DFT results

r²SCAN gives Mo2W (Cmcm, #63) a computed band gap Eg of 0.00 eV.
GGA-PBEsol gives Cu2Se2SiTe2Zn (Fmm2, #42) ([001] axis strained uniaxially by -1%) an average volume per atom of 23.2 Å3/atom.
HSE gives CdMgTe7Zn5 (Cm, #8) a computed smallest direct gap of 2.147 eV.
r²SCAN predicts that Br4CaCl2Li2Mg (P1, #1) has a maximum distance from Ca to its first-shell neighbors of 2.931 Å.
optB86b-vdW gives Zr4NiCu3 (P4/mmm) an average volume per atom of 16.9 Å3/atom.
r²SCAN predicts that ZrTiV2N2 (Pm) has a ⟨dNN⟩ (V site, 3-fold coordination) of 2.020 Å.
DFT-LDA gives Bi2CsRbSr2 (P4mm, #99) an average volume per atom of 45.0 Å3/atom.
GGA-PBEsol gives B2W (R-3m, #166) a softest optical mode frequency at q = 0 (negative if unstable) of 138.9 cm⁻¹.
GGA-PBEsol gives Ag2SrTe2 (I4/mmm, #139) a computed band gap Eg of 0.39 eV.
PET-MAD-S 1.6 (machine-learned potential) gives Cd4SSe2Te (R3m, #160) an average volume per atom of 23.4 Å3/atom.
r²SCAN predicts that NOTa (I41md, #109) has an average volume per atom of 13.1 Å3/atom. In experiments on NOTa (P21/c), the volume is 10.76 Å³/atom (diffraction).
WC predicts that Ca2H4Pd (I4/mmm, #139) (remark: without LO-TO splitting) has a highest Γ-point phonon frequency of 1767 cm⁻¹.
r²SCAN gives BiI6InRb2 (R-3, #148) a softest optical mode frequency at q = 0 (negative if unstable) of 21.66 cm⁻¹.
rev-vdW-DF2 gives H4Si (I-43m, #217) (remark: doubtful: two programs disagree under rev-vdW-DF2) an average volume per atom of 13.7 Å3/atom.
GGA-PBEsol predicts that Al3GaGe4Pt4 (P-43m, #215) has a formation energy from the elements of -0.63 eV atom⁻¹.
BEEF-vdW predicts that KHS (P21/m) (-1.2% biaxial strain in the (001) plane) has an average volume per atom of 24.4 Å3/atom.
GGA-PBEsol predicts that Br4Cl2InLiNa2 (P1, #1) has a direction-averaged optical dielectric constant of 3.070 and a n∞ (orientational average) of 1.752.
r²SCAN gives CdCu2Se4Si (I-42m, #121) (remark: without LO-TO splitting) a highest Γ-point phonon frequency of 406 cm⁻¹.
GGA-PBEsol predicts that Fe2O7Sb2 (C2/m, #12) (remark: not the ground state) has a mean nearest-neighbour distance of 1.950 Å, a lattice constant a of 6.557 Å, a unit cell dimension b of 8.663 Å, a c-axis lattice parameter of 5.426 Å and a lattice angle β of the conventional cell of 100.9 degrees.
GGA-PBEsol predicts that Al2GeSnSr3 (Imm2, #44) (remark: without LO-TO splitting) has a highest Γ-point phonon frequency of 388 cm⁻¹.
PET-OMAD-S (machine-learned potential) predicts that Br6Na2PbSr (R3, #146) has a softest optical mode frequency at q = 0 (negative if unstable) of 38.97 cm⁻¹.
SevenNet-0 (machine-learned potential) gives Al3O7P (R3m, #160) an average volume per atom of 10.4 Å3/atom.
r²SCAN predicts that Ag2CdGeSe2Te2 (C2) (+0.5% uniaxial strain along [010]) (remark: without LO-TO splitting) has a highest Γ-point phonon frequency of 253 cm⁻¹.
HSE predicts that HfTaW (Imma, #74) (remark: without LO-TO splitting) has a highest Γ-point phonon frequency of 247 cm⁻¹.